First-principles data

[SevenNet-0 (machine-learned potential)] AlInS3 (R3c), (0001) biaxial strain, ε = +1%: cell volume per atom = 20.1 A^3/atom
[PBEsol] B2 AgMg (Pm-3m), at 12 GPa: cell volume per atom = 15.6 A^3/atom; vs experimental value: AgMg (Pm-3m) at ambient pressure: volume = 18.16 Å³/atom (diffraction)
[MACE-MPA-0 (machine-learned potential)] Ce2ZrO6 (Immm), +1% biaxial strain in the (100) plane: cell volume per atom = 13.0 A^3/atom
[LDA] Br2Cl3F3 (Cm), (001) biaxial strain, ε = +1.5% (remark: doubtful: it relaxed to a cell whose proportions differ from the given one's by over 8%): cell volume per atom = 20.0 A^3/atom
[PET-MAD-S 1.6 (machine-learned potential)] ordered Mg0.5Zn0.5Se (Cm), (100) biaxial strain, ε = -0.8%: cell volume per atom = 24.3 A^3/atom
[PBE] rutile VO2 (P42/mnm): cell volume per atom = 10.0 A^3/atom; vs experimental value: volume = 9.77 Å³/atom (diffraction)
[PBEsol] PbCaZr2O6 (I-42m): cell volume per atom = 13.4 A^3/atom
[LDA] CdCoSb2S2 (Pm), (001) biaxial strain, ε = -3%: cell volume per atom = 19.2 A^3/atom
[PBEsol] GaIn3N3As (P3m1), (11-20) biaxial strain, ε = -1%: cell volume per atom = 16.8 A^3/atom
[PBE] tetragonal HfO2, (001) biaxial strain, ε = -3%: cell volume per atom = 10.6 A^3/atom; vs experimental value: unstrained HfO2 (P21/c): volume = 11.53 Å³/atom (diffraction)
[PET-OMat-S (machine-learned potential)] NiPdSi2 (Pmc21): cell volume per atom = 13.5 A^3/atom
[MACE-MPA-0 (machine-learned potential)] Sr2NiTeO6 (I4/m), +0.5% uniaxial strain along [001] (remark: not the ground state): cell volume per atom = 13.0 A^3/atom; vs experimental value: unstrained Sr2NiTeO6 (C2/m): volume = 12.34 Å³/atom (diffraction)
[PET-MAD-S 1.6 (machine-learned potential)] CuLuPF (R3m): cell volume per atom = 15.1 A^3/atom
[PET-OMat-S (machine-learned potential)] Cu2Ir (I4/mmm): cell volume per atom = 12.9 A^3/atom
[MACE-MPA-0+D3(BJ) (machine-learned potential)] TaNb3Sb4 (Cm): cell volume per atom = 20.8 A^3/atom
[PBE+D3(BJ)] AlB3N4 (Imm2): cell volume per atom = 9.9 A^3/atom